Calculated properties

1. CsCr6Te8 (P-3, No. 147): r²SCAN density ρ 5.93 g/cm3, E_hull (compound itself excluded from the hull) 31 meV per atom, energy of cohesion 3.17 eV atom⁻¹, DOS at the Fermi level 0.37 per eV per atom
2. NaAgAl2F8 (P21/m, No. 11): r²SCAN cell volume per atom 12.0 A^3/atom
3. Mg3CdS4 (P-43m): DD-r2SCANH with spin-orbit coupling theoretical Eg 4.71 eV
4. CdZnSi2As4 (I-4, No. 82): r²SCAN K0 72 GPa
5. In3Te2 (R-3m, No. 166): r2SCAN+rVV10 ΔHf -0.31 eV atom⁻¹
6. SrWO4 (P4/nbm): a hybrid's calculation of manganese's light (HSE06 ΔSCF on r2SCAN+U's structure, scaled to measurement) Mn²⁺ emission energy 2.2 eV
7. CuTi5TaO13(101) (Cm, No. 8): r²SCAN (remark: may be polar) E_surf 1.00 J/m2
8. orthorhombic AgInS2(100): r2SCAN+rVV10 E_surf 0.55 J/m2
9. La2Ir (P-3m1, No. 164): r²SCAN magnetization M 0.00 μ_B/atom
10. Ni2PtS (I4/mmm, No. 139): r²SCAN shear modulus μ 30 GPa, Young's modulus 74 GPa
11. Mn16CoNi3Bi8 (P422): r²SCAN weighted surface energy γ̄ (Wulff shape) 0.69 J/m2, Wulff area fraction of the main facet family 67 %, flatness of the Wulff construction 1, particle elongation (Gibbs–Wulff construction) 1.46, sphericity of the Wulff shape 0.85, 5 nm particle formation energy 0.034 eV atom⁻¹
12. K2TaVN4 (Pbca): r²SCAN K0 60 GPa